DFT results

| compound | space group | case | theory | remark | result | measured |
|---|---|---|---|---|---|---|
| Ag1 B1 P2 S6 | - | two-dimensional crystal, biaxial strain ε$_{∥}$ = -0.75% | MACE-MPA-0 (machine-learned potential) | - | wavenumber of the lowest-lying optical phonon at the Brillouin zone centre (negative if imaginary) 29.73 cm⁻¹ | - |
| Cd1 Pb1 Se1 Te1 | R3m | - | GGA-PBEsol | - | wavenumber of the lowest-lying optical phonon at the Brillouin zone centre (negative if imaginary) 60.58 cm⁻¹ | - |
| bismuth oxybromide | P4/nmm | at the lattice parameters of BiOCl | PBE+D3(BJ) | - | wavenumber of the lowest-lying optical phonon at the Brillouin zone centre (negative if imaginary) 76.39 cm⁻¹; average high-frequency dielectric constant 7.597; n$_{∞}$ (orientational average) 2.756; birefringence (n$_{e}$ − n$_{o}$) -0.235 | BiOBr (layered BiOBr, P4/nmm): refractive index 2.2 (nanostructure, at 1550 nm, in the basal plane, spectral ellipsometry) |
| SnSe | - | sheet, +1.5% biaxial strain in its plane | GGA-PBE | - | wavenumber of the lowest-lying optical phonon at the Brillouin zone centre (negative if imaginary) 47.67 cm⁻¹ | - |
| Ga1 Lu3 N4 | Pm-3m | - | MACE-MPA-0 (machine-learned potential) | - | wavenumber of the lowest-lying optical phonon at the Brillouin zone centre (negative if imaginary) -147.4 cm⁻¹ | - |
| Al1 Ga1 S3 | R-3 | - | MACE-MPA-0 (machine-learned potential) | - | wavenumber of the lowest-lying optical phonon at the Brillouin zone centre (negative if imaginary) 68.72 cm⁻¹ | - |
| wurtzite MgO | P63mc | - | GGA-PBE | - | wavenumber of the lowest-lying optical phonon at the Brillouin zone centre (negative if imaginary) 187.1 cm⁻¹; average high-frequency dielectric constant 2.982 | MgO (NaCl type, Fm-3m): electronic permittivity 3 |
| zinc oxide | P4$_{2}$/mnm | uniaxial strain ∥ [001]: +1% | SevenNet-l3i5 (machine-learned potential) | - | wavenumber of the lowest-lying optical phonon at the Brillouin zone centre (negative if imaginary) 48.99 cm⁻¹ | - |
| YPb3 | Pm-3m | - | PET-MAD-S 1.6 (machine-learned potential) | - | wavenumber of the lowest-lying optical phonon at the Brillouin zone centre (negative if imaginary) 58.78 cm⁻¹ | - |
| tin nitride | I-43d | - | GGA-PBE | - | wavenumber of the lowest-lying optical phonon at the Brillouin zone centre (negative if imaginary) 76.18 cm⁻¹ | - |
| cubic potassium niobate | - | - | GGA-PBE | - | wavenumber of the lowest-lying optical phonon at the Brillouin zone centre (negative if imaginary) -233.3 cm⁻¹ | - |
| ordered SnSe$_{0.5}$S$_{1.5}$ | - | two-dimensional crystal, biaxial strain ε$_{∥}$ = +1.5% | GGA-PBE | - | wavenumber of the lowest-lying optical phonon at the Brillouin zone centre (negative if imaginary) 65.02 cm⁻¹ | - |
| Hf1 O8 Si1 Sn2 | Cmm2 | - | MACE-MPA-0 (machine-learned potential) | - | wavenumber of the lowest-lying optical phonon at the Brillouin zone centre (negative if imaginary) 107.4 cm⁻¹ | - |
| Al2 Cu1 Ti1 | R3m | - | PET-OMat-S (machine-learned potential) | - | wavenumber of the lowest-lying optical phonon at the Brillouin zone centre (negative if imaginary) 86.52 cm⁻¹ | - |
| cuprite (cuprous oxide) | - | +1.6% (001) biaxial strain | GGA-PBEsol | - | wavenumber of the lowest-lying optical phonon at the Brillouin zone centre (negative if imaginary) 58.59 cm⁻¹ | - |
| C3 Si2 Sn1 | P3m1 | -1% (0001) biaxial strain | PET-OMAD-S (machine-learned potential) | - | wavenumber of the lowest-lying optical phonon at the Brillouin zone centre (negative if imaginary) 129.0 cm⁻¹ | - |
| As1 Ga1 In1 Sb1 | R3m | pressurized to 4 GPa | GGA-PBE | - | wavenumber of the lowest-lying optical phonon at the Brillouin zone centre (negative if imaginary) 37.39 cm⁻¹ | - |
| WZ indium phosphide | - | pressurized to 1 GPa | GFN1-xTB (tight binding) | - | wavenumber of the lowest-lying optical phonon at the Brillouin zone centre (negative if imaginary) 43.87 cm⁻¹ | - |
| lead titanate | Pm-3m | pressurized to 8 GPa | PBEsol+U | - | wavenumber of the lowest-lying optical phonon at the Brillouin zone centre (negative if imaginary) -51.84 cm⁻¹ | - |
| hcp scandium | P6$_{3}$/mmc | - | r²SCAN | - | wavenumber of the lowest-lying optical phonon at the Brillouin zone centre (negative if imaginary) 128.3 cm⁻¹ | - |
| ScAlN2 | P4/mmm | +2% biaxial strain in the (110) plane | GGA-PBE | doubtful | wavenumber of the lowest-lying optical phonon at the Brillouin zone centre (negative if imaginary) -116.9 cm⁻¹; average high-frequency dielectric constant 9.331 | - |
| WC-type MoN | P-6m2 | - | r²SCAN | - | wavenumber of the lowest-lying optical phonon at the Brillouin zone centre (negative if imaginary) 497.5 cm⁻¹ | - |
| Au5 Sb1 | R32 | - | PET-OMat-S (machine-learned potential) | - | wavenumber of the lowest-lying optical phonon at the Brillouin zone centre (negative if imaginary) 26.85 cm⁻¹ | - |
| VN | P63/mmc | +1% biaxial strain in the (0001) plane, other dimensions held | PET-OMat-S (machine-learned potential) | - | wavenumber of the lowest-lying optical phonon at the Brillouin zone centre (negative if imaginary) 237.4 cm⁻¹ | - |
| Bi2RuFeO6 | R3 | - | MACE-MPA-0 (machine-learned potential) | - | wavenumber of the lowest-lying optical phonon at the Brillouin zone centre (negative if imaginary) 75.13 cm⁻¹ | - |
| Ag1 Br1 Cu1 I1 | R3m | - | MACE-MPA-0 (machine-learned potential) | - | wavenumber of the lowest-lying optical phonon at the Brillouin zone centre (negative if imaginary) 28.76 cm⁻¹ | - |
| PbO | - | sheet, on the lattice of SnO | r²SCAN | - | wavenumber of the lowest-lying optical phonon at the Brillouin zone centre (negative if imaginary) 64.65 cm⁻¹ | - |
| HgZnSSe | R3m | -2.4% uniaxial strain along [0001] | Stillinger-Weber (force field) | - | wavenumber of the lowest-lying optical phonon at the Brillouin zone centre (negative if imaginary) 74.96 cm⁻¹ | - |
| SrCaCu2Sb2 | P-3m1 | - | PET-OMat-S (machine-learned potential) | - | wavenumber of the lowest-lying optical phonon at the Brillouin zone centre (negative if imaginary) 45.04 cm⁻¹ | - |
| Li2AuAs | Fm-3m | - | PBE+D4 | - | wavenumber of the lowest-lying optical phonon at the Brillouin zone centre (negative if imaginary) 91.90 cm⁻¹ | - |
| C2 Hf1 N2 Nb3 | P-6m2 | - | r²SCAN | - | wavenumber of the lowest-lying optical phonon at the Brillouin zone centre (negative if imaginary) 95.75 cm⁻¹ | - |
| ordered Mg$_{0.5}$Zn$_{0.5}$Te | P3m1 | +4.5% (11-20) biaxial strain | GGA-PBEsol | - | wavenumber of the lowest-lying optical phonon at the Brillouin zone centre (negative if imaginary) 43.04 cm⁻¹ | - |